Computed values

tetragonal LiRhSi2 [P4/nmm, No. 129] by r2SCAN+SOC => volume 14.5 Å³/atom
cubic TaRuAgAl [F-43m, No. 216] by r2SCAN => volume 15.7 Å³/atom
rhombohedral NiCu3Al3 [R3m, No. 160] by PET-OMat-S (machine-learned potential) => volume 13.0 Å³/atom
tetragonal ScPb2TaO6 [I4/m, No. 87], at 6 GPa by PBEsol => volume 12.8 Å³/atom
HfRh4Zn2Si [P4/mmm] by PBEsol => volume 13.8 Å³/atom
hexagonal Hf3Pd2In3 [P-62m, No. 189] by r2SCAN => volume 20.0 Å³/atom
trigonal TiNb3Pd12 [P-3m1, No. 164] by PBEsol => volume 14.9 Å³/atom
BaMgTe2 [P4/mmm] by r2SCAN => volume 36.7 Å³/atom
monoclinic In3Al3Se2Te4 [Cm, No. 8], +0.5% biaxial strain in the (001) plane by rev-vdW-DF2 => volume 32.2 Å³/atom
trigonal W5MoN6 [P3m1, No. 156] by BEEF-vdW => volume 11.9 Å³/atom
hexagonal TiCu2Al [P63/mmc, No. 194], -0.75% biaxial strain in the (0001) plane by r2SCAN => volume 13.7 Å³/atom; vs observed: unstrained TiCu2Al (Fm-3m): volume 13.66 Å³/atom (diffraction)
tetragonal WRuCu [I4mm, No. 107], +1% biaxial strain in the (110) plane by MACE-MPA-0 (machine-learned potential) => volume 13.9 Å³/atom
cubic BiTe [F-43m, No. 216] by PBEsol => volume 44.8 Å³/atom; vs observed: BiTe (P-3m1): volume 33.89 Å³/atom (diffraction)
tetragonal Hf4CoNi3Ge4 [I-42m, No. 121], +1% biaxial strain in the (001) plane by PBEsol => volume 15.2 Å³/atom
monoclinic Mn3Fe9Co2Ni [Cm, No. 8] by r2SCAN (remark: doubtful) => volume 12.3 Å³/atom
K4ZnAsP [R3m] by PBEsol => volume 34.3 Å³/atom
orthorhombic Mg3S2Se [Imm2, No. 44] by r2SCAN => volume 23.7 Å³/atom
C6H8Cl6Cu2N4 [P-1], -1.6% biaxial strain in the (001) plane by PET-OMat-S+D3(BJ) (machine-learned potential) (remark: not the ground state) => volume 12.4 Å³/atom; vs observed: unstrained C6H8Cl6Cu2N4 (P-1): volume 13.16 Å³/atom (293 K, diffraction)
LiCo2Si [Fm-3m] by LDA => volume 9.7 Å³/atom
AgCdHgBSe4 [I-4], +2% uniaxial strain along [100] by PET-OMAD-S (machine-learned potential) => volume 23.4 Å³/atom
trigonal BaRhBiO6 [P-31m, No. 162] by MACE-MPA-0 (machine-learned potential) => volume 17.1 Å³/atom
tetragonal MgZnS2 [P-4m2, No. 115], -0.75% biaxial strain in the (001) plane by PBEsol => volume 20.7 Å³/atom
1T-HfTe2 [P-3m1, No. 164] by LDA => volume 27.4 Å³/atom
hexagonal MoAl5 [P6322, No. 182] by PBEsol => volume 15.1 Å³/atom; vs observed: volume 15.43 Å³/atom (diffraction)